Experimentally, ZnS (phase not stated) has an ionisation energy of 7.5 eV. We ran HSE06@PBE on the (10-10) surface of wurtzite ZnS (space group P63mc) (9.8 Å film) and found that its ionization potential (IP) is 6.8 eV.

When a sheet of monoclinic BiSb5Te9 (space group Cm) (2 layers) is calculated with DFT-LDA, the ionization potential (IP) is 4.9 eV.

We ran r2SCAN+rVV10 on the hexagonal MgS (10-10) surface (space group P6_3mc) (7.0 Å film) and found that its ionization potential (IP) is 6.9 eV.

We ran HSE06@PBE on a substitutional F impurity at the O site (site 1 of 3) in a sheet of PAsO4 (1 in 16) (remark: doubtful) and found that its ionization potential (IP) is 6.5 eV.

We ran GGA-PBE on the monoclinic ScGaO3 (100) surface (space group C2/m) (19.0 Å film) and found that its ionization potential (IP) is 6.5 eV.

We ran PBEsol+D3(BJ) on a sheet of monoclinic Bi2Sb4Te9 (space group Cm) (2 layers) and found that its ionization potential (IP) is 5.0 eV.

We ran HSEsol on the anti-CdCl2-type Cs2O (11-20) surface (space group R-3m) (8.2 Å film) and found that its ionization potential (IP) is 2.6 eV.

In experiments on AlAs (F-43m), the ionisation energy is 6 eV. When the WZ AlAs (10-10) surface (13.9 Å film) is calculated with HSE03, the ionization potential (IP) is 5.7 eV.

When the trigonal PbSnSSe (11-20) surface (space group P3m1) (6.2 Å film) is calculated with GGA-PBEsol, the ionization potential (IP) is 4.8 eV.

We ran revPBE+D3(BJ) on the orthorhombic Li2AgSb (100) surface (space group Cmcm) (4.0 Å film) and found that its ionization potential (IP) is 2.9 eV.

We ran PBE0@PBE on the β-Ge3N4 (0001) surface (space group P6_3/m) (7.8 Å film) and found that its ionization potential (IP) is 7.2 eV.

Experimentally, TiO2 (P42/mnm) has an ionisation energy of 8 eV ((110) face). We ran PBE+U on the (100) surface of rutile TiO2 (space group P42/mnm) (6.9 Å film) and found that its ionization potential (IP) is 7.8 eV.